Simulation summary

crystal & space group & case & theory & remark & result & expt. \\
\hline
Ti4O5 & I4/m & (001) surface & DFT-PBEsol & - & surface energy σ 1.05 J m⁻² & - \\
MgNi$_2$P & Pnma & - & DFT (r2SCAN) & - & calculated band-gap energy 0.00 eV & - \\
stannite Cu$_2$ZnSnSe$_4$(1 1 1) & - & - & r2SCAN+rVV10 & - & surface energy σ 0.60 J m⁻² & - \\
Fe$_2$Co$_3$Ga & P$\bar{3}$m1 & - & DFT-PBEsol & - & atomic volume 11.1 Å³ per atom & - \\
HfNb$_2$C$_2$(0 0 1) & Immm & - & DFT (r2SCAN) & - & work function Φ 2.77 eV & - \\
Ti$_2$GaO & P6$_3$/mmc & - & DFT-PBEsol & - & formation energy per atom -1.57 eV per atom & - \\
Rh2O3(II)-type In$_2$O$_3$ & - & - & r2SCAN+rVV10 & - & interband spacing to the next-higher band at the electron band edge 3.94 eV; smallest separation ΔE$_{min}$ to the next band for near-edge hole states 0.00 eV; lowest hole effective mass in any crystal direction 4.16 m0; hole effective mass in the heaviest direction 5.69 m0; energy separation between the VBM and the opposite-spin valence band edge 0.00 eV; energy separation to the next band at the valence band maximum 0.05 eV & - \\
Fe$_2$Co$_3$Si(10$\bar{1}$2) & P$\bar{3}$m1 & - & DFT (r2SCAN) & - & work function Φ 4.86 eV & - \\
BaCuO2 & Cmcm & (111) surface & DFT (r2SCAN) & - & adsorption energy of the undissociated H$_2$ molecule with the r²SCAN meta-GGA -0.09 eV & - \\
LaCu2Sb2 & Cmcm & - & DFT (r2SCAN) & - & atomic volume 22.4 Å³ per atom & - \\
wolframite-type MgMoO$_4$ & - & - & hybrid DFT (HSE06) & - & calculated band-gap energy 3.95 eV & MgMoO4 (C2/m): optical gap 4.97 eV (the energy at which the edge's Urbach tails converge, from 100 to 500 K, by optical absorption, on a single crystal) \\
Ru4Al3B2 & P4/mmm & (310) surface & DFT (r2SCAN) & - & surface energy σ 2.53 J m⁻² & - \\
ScAgPo2 & P-3m1 & - & hybrid DFT (HSE06) & - & calculated band-gap energy 0.71 eV & - \\
Ba$_2$Pt$_5$Cu$_5$ & Pmmm & - & DFT (r2SCAN) & - & atomic volume 17.7 Å³ per atom & - \\
YIr2Si & P63/mmc & (0001) surface & r2SCAN+rVV10 & - & surface energy σ 2.06 J m⁻² & - \\
CaBiTaO$_5$(0 1 1) & Pbca & - & DFT (r2SCAN) & perhaps lowered by a distortion & surface energy σ 0.89 J m⁻² & - \\